{"compound": "SmPO₄ (samarium phosphate)", "space_group": "P6₄22", "method": "r²SCAN", "formation energy [eV per atom]": -3.24, "lab value": "SmPO4 (monazite, P21/c): formation enthalpy -1966 kJ/mol (powder, 298.15 K, high temperature drop solution calorimetry)"}
{"compound": "Hg2SnSiAs4", "space_group": "I-4", "method": "r2SCAN+rVV10", "formation energy [eV per atom]": -0.04}
{"compound": "La₃O₆Sc", "space_group": "R3̄", "method": "r²SCAN", "formation energy [eV per atom]": -3.71}
{"compound": "clinopyroxene-type lithium metavanadate", "method": "r²SCAN", "formation energy [eV per atom]": -2.53}
{"compound": "LiSr2ReO6", "space_group": "I4/m", "method": "r²SCAN", "formation energy [eV per atom]": -2.58}
{"compound": "As₃BiGa₄", "space_group": "P4̄3m", "method": "r2SCAN+rVV10", "formation energy [eV per atom]": -0.27}
{"compound": "CuK₂O₁₂P₄", "space_group": "Cc", "method": "r²SCAN", "formation energy [eV per atom]": -2.23}
{"compound": "Na2LiIrO4", "space_group": "P2/m", "method": "r²SCAN", "formation energy [eV per atom]": -1.53}
{"compound": "ordered AgGa₀.₅Al₀.₅Se₂", "space_group": "I4̄", "method": "r2SCAN+rVV10", "formation energy [eV per atom]": -0.61}
{"compound": "MgB2O4", "space_group": "C2/c", "method": "r²SCAN", "formation energy [eV per atom]": -2.73}
{"compound": "La3MoO7", "space_group": "P212121", "method": "r2SCAN+U", "formation energy [eV per atom]": -3.32}
{"compound": "ordered MgSe₀.₈S₀.₂", "space_group": "Immm", "method": "r²SCAN", "formation energy [eV per atom]": -1.50}